First-principles data

PBE+D3(BJ) gives NbW₂MoS₈ (P3m1, #156) (-0.8% biaxial strain in the (0001) plane) a cell parameter a of 3.162 Å, a cell length c of 24.09 Å, a calculated density of 6.474 g/cm3, a mean nearest-neighbour distance of 2.414 Å, a minimum first-shell distance around S of 2.401 Å and a d_max from S to its first coordination shell of 2.437 Å.
GGA-PBEsol predicts that CuInPI (I2₁2₁2₁, #24) (+3% biaxial strain in the (100) plane) has a volume per atom of 26.8 Å³/atom.
GGA-PBE predicts that Li2PtF6 (P42/mnm) (+2% biaxial strain in the (001) plane) has a calculated Eg (direct) of 2.248 eV.
HSE predicts that cubic strontium titanate (Pm3̄m, #221) has a calculated band-gap energy of 3.36 eV. Experiment gives it a band gap of 3.2 eV (298 K).
GGA-PBE predicts that Sc₅InN₆ (C2/m, #12) (+0.5% biaxial strain in the (001) plane) has a cell parameter a of 16.76 Å, a b lattice parameter of 3.240 Å, a cell length c of 5.562 Å, a calculated density of 4.940 g/cm3, a mean nearest-neighbour distance of 2.248 Å and a minimum first-shell distance around In of 2.334 Å.
GGA-PBE predicts that MgZnO2 (P3m1) (-2.25% uniaxial strain along [11-20]) has a volume per atom of 12.2 Å³/atom.
rev-vdW-DF2 predicts that GaSb (Fm-3m) has a density of states within about 0.2 eV of the Fermi energy of 0.590 states/eV per atom, a mean carrier speed at the Fermi energy of 11.39 10⁵ m/s and an energy per atom referenced to the P4/nmm structure of -92.04 meV/atom.
r²SCAN gives γ-Si3N4 (Fd-3m) (at 20 GPa) (remark: doubtful: it includes the strain energy of another functional's geometry) an enthalpy with the I4̄3d phase taken as zero of -84.33 meV/atom.
GGA-PBEsol predicts that NbW₂ (P3̄m1, #164) has a volume per atom of 16.2 Å³/atom.
GGA-PBEsol gives dhcp gold (+1.5% uniaxial strain along [0001]) a volume per atom of 17.4 Å³/atom. In the lab, unstrained Au (Fm-3m) shows a volume of 16.88 Å³/atom (293 K, diffraction).
GGA-PBEsol predicts that PtAuIn₄ (R3̄m, #166) (+1.5% biaxial strain in the (0001) plane) has a cell parameter a of 4.624 Å, a cell length c of 22.01 Å, a calculated density of 10.41 g/cm3, a mean nearest-neighbour distance of 2.763 Å, a minimum first-shell distance around Pt of 2.720 Å and a d_max from Pt to its first coordination shell of 2.793 Å.
RPBE gives CdZnMn₄O₈ (F222, #22) a max. atomic spin moment ms of 3.478 μ_B.
GGA-PBE gives TaGe (F-43m) a volume per atom of 25.1 Å³/atom.
r²SCAN predicts that inverse spinel magnesium gallate (Imma, #74) (-2.4% uniaxial strain along [010]) has a cell parameter a of 5.823 Å, a b lattice parameter of 5.757 Å, a cell length c of 8.335 Å, a calculated density of 5.414 g/cm3, a mean nearest-neighbour distance of 1.901 Å and a minimum first-shell distance around Ga of 1.843 Å. As measured, unstrained MgGa2O4 (spinel, Fd-3m) has a density of 5.298 g/cm³ (X-ray density).
GGA-PBEsol gives HfPt₂NiSi₄ (Pm, #6) a density of states within about 0.2 eV of the Fermi energy of 0.429 states/eV per atom.
PET-OMat-S (machine-learned potential) gives CuAuSn8 (C222) a bulk modulus B0 of 47 GPa.
GGA-PBEsol predicts that In₅Ga₂PAs₆ (R3m, #160) has a formation energy of -0.21 eV atom⁻¹.
GFN1-xTB (tight binding) gives MoNbSe4 (P-6m2) (at 2 GPa) a volume per atom of 18.1 Å³/atom.
GGA-PBE predicts that SrIn₂Al₂ (Imm2, #44) has a cell parameter a of 4.635 Å, a b lattice parameter of 4.796 Å, a cell length c of 11.70 Å, a calculated density of 4.739 g/cm3 and a mean nearest-neighbour distance of 2.905 Å.
DFT-LDA gives Sc₃AlB₂N₆ (Cm, #8) a volume per atom of 11.7 Å³/atom.
GGA-PBEsol predicts that MgGeO2 (Pmn21) has a formation energy of -1.75 eV atom⁻¹.
AM05 predicts that FeIr₂Sn₃ (Cmmm, #65) (on the lattice of FeCo2Sn3) has a density of states within about 0.2 eV of the Fermi energy of 0.843 states/eV per atom, a degree of spin polarisation around EF of -66.62 % and a max. atomic spin moment ms of 1.280 μ_B.
vdW-DF2 gives SnGe7 (P3m1) a volume per atom of 28.5 Å³/atom.
SevenNet-l3i5 (machine-learned potential) predicts that CuAu-ordered GaAlN2 (P-4m2) (-1% biaxial strain in the (110) plane) has an E_strained − E_unstrained of 1.689 meV/atom and an average of the two in-plane principal stresses (tension taken as positive) of -2.453 GPa.